Computed values

| Formula | Symmetry | Case | experiment | Functional | Remark | Result |
|---|---|---|---|---|---|---|
| BiAl2SbTe4 | P2/m, monoclinic | - | - | DFT (PBEsol) | - | volume per atom 27 Å3/atom |
| Ga4As3Bi | P-43m | - | - | DFT (PBEsol) | - | K_0 60 GPa |
| Hf6CdAg5 | Cmm2 | - | - | DFT (PBEsol) | - | electronic density of states near the Fermi level (within about 0.4 eV) 0.484 states/eV per atom |
| B2 RhTi | - | - | RhTi (P4/mmm): volume = 14.60 Å³/atom (diffraction) | optPBE-vdW | - | volume per atom 15 Å3/atom |
| Pb2HfSiO8 | I-4m2, tetragonal | keeping the HfSn2SiO8 lattice | - | RS-DDH | - | calculated band-gap energy 3.6 eV |
| Cu2MgCa3 | P4/mmm, tetragonal | - | - | hybrid DFT (HSE06) | - | calculated band-gap energy 0.0 eV |
| SnCa2GeSe4 | P2/m, monoclinic | - | - | DFT-LDA | - | effective mass of electrons 0.20 m_e |
| Ca2BaS3 | Immm, orthorhombic | - | - | DFT (r2SCAN) | - | effective mass of electrons 0.49 m_e |
| ZnAu2Al | P4/mmm | - | - | DFT (PBEsol) | - | electronic density of states near the Fermi level (within about 0.2 eV) 0.228 states/eV per atom; average v_F 12.67 10⁵ m/s; G_Hill 16.46 GPa; Young's modulus (Voigt–Reuss–Hill average) 47.52 GPa; c11 194.0 GPa; c12 93.06 GPa |
| RbVCl6 | C2/m | - | - | DFT-LDA | - | volume per atom 25 Å3/atom |
| CuNa2SbS4 | I-42m, tetragonal | - | - | hybrid DFT (HSE06) | - | volume per atom 25 Å3/atom |
| MoPt2Se4Te2 | P-3m1 | - | - | optB88-vdW | doubtful: it includes the strain energy of another functional's geometry | E_f -0.3 eV atom⁻¹ |
| AlGa6AsSb6 | Imm2, orthorhombic | uniaxial [100] strain of +0.5% | - | PET-OMAD-S (machine-learned potential) | - | volume per atom 28 Å3/atom |
| Al4P3As | R3m, rhombohedral | (0001) plane strained biaxially by -1% | - | WC | - | calculated band-gap energy 1.1 eV |
| InGd2CaS | P4/mmm, tetragonal | - | - | hybrid DFT (HSE06) | not the ground state | K_0 55 GPa |
| ZnWNb2 | P4/mmm, tetragonal | - | - | DFT (PBEsol) | - | lowest zone-centre optic mode frequency (negative when imaginary) 147.7 cm^-1 |
| ZnMgSi2Sb3P | P1, triclinic | uniaxial [001] strain of +1.6% | - | hybrid DFT (HSE06) | - | calculated band-gap energy 1.3 eV |
| Zn5MgS2Se4 | Cm, monoclinic | - | - | r²SCAN+D3(BJ)-ATM | doubtful: it includes the strain energy of another functional's geometry | E_f -1.0 eV atom⁻¹ |
| YC2 | C2/m, monoclinic | - | YC2 (I4/mmm): volume = 13.95 Å³/atom (diffraction) | DFT (PBEsol) | - | volume per atom 13 Å3/atom |
| BiY6O12 | R-3, rhombohedral | - | - | DFT (PBEsol) | - | lowest zone-centre optic mode frequency (negative when imaginary) 124.9 cm^-1 |
| TiTeSe | Cm | - | - | r²SCAN+D3(BJ) | - | electronic density of states near the Fermi level (within about 0.4 eV) 0.389 states/eV per atom; highest Γ-point phonon frequency of the simulation cell 289.2 cm^-1; energy relative to the composition-weighted average of TiTe2 and TiSe2 in their P-3m1 forms 10.42 meV atom⁻¹ |
| ZnAg6 | C2/m, monoclinic | - | - | MACE-MPA-0 (machine-learned potential) | - | volume per atom 18 Å3/atom |
| Cr3VB2 | Fmm2, orthorhombic | uniaxial [001] strain of +1.6% | - | HISS | - | lowest zone-centre optic mode frequency (negative when imaginary) -124.1 cm^-1 |
| In4GaAsBi4 | Imm2, orthorhombic | keeping the In4GaAsSb4 lattice | - | DFT-LDA | - | calculated band-gap energy 0.0 eV |
| rocksalt RbCl | Fm-3m, cubic | - | bulk modulus = 16.16 GPa (rock salt, 300 K, adiabatic, from single-crystal elastic constants, ultrasonic pulse) | DFT (PBEsol) | - | K_0 17 GPa |
| InAlN2 | Pmc21 | - | Al0.5In0.5N (alloy, wurtzite, P63mc): optical gap = 2.56 eV (film, sputtered on sapphire, degenerate n-type 10^20-10^21 cm-3, Burstein-Moss shifted) | HSE03 | - | calculated minimum direct band gap 2.295 eV |
| Ga3GdO6 | R3, rhombohedral | uniaxial [0001] strain of -2.4% | - | MGGAC | - | maximum site-projected spin moment 6.795 Bohr magnetons |
| Ga2InAs3 | C222, orthorhombic | - | - | PET-MAD-S 1.6+D3(BJ) (machine-learned potential) | - | E_f -0.4 eV atom⁻¹ |
| OsFrF6 | R-3m, rhombohedral | - | - | MS0 | - | magnetic moment 0.4 Bohr magnetons per atom |
| Al9ScZr2 | P-3m1, trigonal | - | - | DFT (r2SCAN) | - | electronic density of states near the Fermi level (within about 0.4 eV) 0.344 states/eV per atom; G_Hill 71.86 GPa; Young's modulus (Voigt–Reuss–Hill average) 175.8 GPa; highest Γ-point phonon frequency of the simulation cell 343.0 cm^-1; energy relative to the composition-weighted average of ScAl3 and ZrAl3 in their Pm-3m forms -0.801 meV atom⁻¹; Poisson's ratio (Voigt–Reuss–Hill average) 0.223 |
| NiO | R-3m | -2.25% uniaxial strain along [11-20] | - | r²SCAN+SOC | - | magnetic moment 0.0 Bohr magnetons per atom |
| Cd6TeS4Se | Cm | - | - | Stillinger-Weber (force field) | - | volume per atom 27 Å3/atom |